Calculated properties

revPBE gives Ga2AlN3 (space group P63mc) a computed E_gap of 2.64 eV. Experimentally, Ga2AlN3 (alloy, P63mc) has a band gap of 4.09 eV (film, photoluminescence peak).